Simulation summary

| Formula | Space group | Case | Method | Remark | Enthalpy of formation [eV atom⁻¹] | experiment |
|---|---|---|---|---|---|---|
| Na2CdSi | F-43m | - | r2SCAN meta-GGA | - | -0.01 | - |
| orthorhombic Cu2InGaO4 | Pnnm | - | DFT (PBE) | - | -1.20 | - |
| rhombohedral SnSi4C5 | R3m | - | DFT (PBE) | doubtful: it includes the strain energy of another functional's geometry | 0.08 | - |
| orthorhombic SnSi2 | Imm2 | - | BLYP | - | 0.13 | - |
| trigonal Mn9Cu3CN2 | P-3m1 | - | PET-OMat-S (machine-learned potential) | - | -0.11 | - |
| rhombohedral ZnSnTe3 | R3m | - | DFT (PBEsol) | - | -0.16 | - |
| FeB-type titanium monosilicide | Pnma | - | RPBE | doubtful: it includes the strain energy of another functional's geometry | -0.72 | formation enthalpy -143 kJ/mol (mass spectrometry) |
| orthorhombic HfZrTi2Ge4Si4 | C222 | - | PET-OMAD-S (machine-learned potential) | - | -0.56 | - |
| rhombohedral GeBi2Se4 | R3m | 2D form, 1L nanosheet | rVV10 | doubtful: it includes the strain energy of another functional's geometry | -0.25 | - |
| monoclinic ScIn3Ga2N6 | Cm | - | DFT (PBE) | - | -0.46 | - |
| rhombohedral Sn3GeTe4 | R3m | - | PET-OMat-S (machine-learned potential) | - | -0.24 | - |
| B33 ZrNi | Cmcm | - | DFT (PBEsol) | - | -0.47 | formation enthalpy -101 kJ/mol, or -0.5234 eV/atom (298 K, direct synthesis calorimetry) |